Within DFT-PBEsol, orthorhombic Pu-In compound PuIn<sub>2</sub> (Cmmm) (under biaxial strain of +1.5% in the (100) plane) (remark: not the ground state) is found to have an electronic DOS in a window of about ±0.4 eV centered on the Fermi energy of 2.529 states/eV per atom, a max. atomic spin moment m<sub>s</sub> of 5.226 μ_B, a strain energy of 3.153 meV per atom and an avg. in-plane stress (+ = tension) of 1.343 GPa.
Within r2SCAN+D3(BJ)-ATM+SOC, rhombohedral YPd<sub>4</sub>Cu<sub>2</sub>Si (yttrium palladium copper silicide) (R-3m) (under biaxial strain of +1.5% in the (0001) plane) is found to have a calculated energy band gap of 0.0 eV.
high quartz (silicon(IV) oxide) was studied in DFT-PBEsol (remark: without LO-TO splitting), where its maximum zone-center phonon frequency (no LO-TO splitting) equals 1175 cm^-1. When SiO2 (rutile (stishovite), P42/mnm) is measured, the highest zone-centre phonon is 967 cm⁻¹ (Raman scattering).
orthorhombic CaMgTi<sub>4</sub>O<sub>10</sub> (calcium magnesium titanium oxide) (Amm2) was studied in DFT-HSE06 (remark: doubtful), where its m<sub>e</sub>* equals 1.26 m_0.
monoclinic C<sub>4</sub>H<sub>3</sub>OsO<sub>4</sub>P (Cc) was studied in HSE06+D3, where its average volume per atom equals 15 Å3/atom.
Within DFT-r2SCAN, A-gadolinium sesquioxide (under biaxial strain of +1% in the (10-10) plane) is found to have a max. atomic spin moment m<sub>s</sub> of 6.752 μ_B, a strain energy of 1.011 meV per atom and an avg. in-plane stress (+ = tension) of 1.245 GPa.
Within evGW0@PBEsol, In3GaSe4 (R3m) (-1% biaxial strain in the (0001) plane) is found to have a calculated smallest direct gap of 1.507 eV.
Within PET-OMat-S (machine-learned potential), Zn3HgS4 (Pmm2) is found to have a formation energy per atom of -0.6 eV atom⁻¹.